First-principles data

L12 ScPt3 (Pm-3m), (111) surface; RPBE (remark: on (111), C next to Pt, O to Pt and Sc); activation barrier Ea for CO2(ads) dissociation calculated with the RPBE functional 0.89 eV; dissociative adsorption barrier of gas-phase CO2 (RPBE) 0.694 eV; RPBE energy of CO2 fragments coadsorbed on neighboring sites 0.19 eV; RPBE transition-state energy for CO2 dissociation 0.69 eV
AgGa3(NO2)4(NO3)16 (P1); r2SCAN+rVV10; shear modulus G 8 GPa; Young's modulus E 20 GPa
YRuAl (Pnma); r2SCAN+rVV10; shear modulus G 38 GPa; Young's modulus E 104 GPa
TmCoO3 (Pnma); r2SCAN+rVV10; volume per atom 9.8 Å³ per atom; vs experiment: volume = 10.13 Å³/atom (diffraction)
Ag2MgGeTe4 (I-4); hybrid DFT (HSE06); calculated direct band gap 1.11 eV
In2Se (P-3m1); hybrid DFT (HSE06); calculated band gap 0.00 eV
MgPd5Se (P4/mmm); DFT (r2SCAN); bulk modulus B 141 GPa
ZrTi2 (P6/mmm); DFT (r2SCAN); maximum on-site magnetic moment 0.77 Bohr magnetons; magnetic polarization J 0.00 T; absolute value of the spin polarization at EF 0.00 %; energy by which FM order is favored over the best competing order -16 meV per magnetic atom
SrLaNiRuO6 (Cm), (010) slab; DFT (r2SCAN); surface energy per unit area 1.38 J/m²
Hg2InBr (Cmcm), (010) surface; r2SCAN+rVV10; electron work function 3.79 eV
Hf4CN (I41md), (101) slab; DFT (r2SCAN); ΔE_H* (r2SCAN) -1.56 eV
orthorhombic BiVO4; hybrid DFT (HSE06); calculated band gap 3.66 eV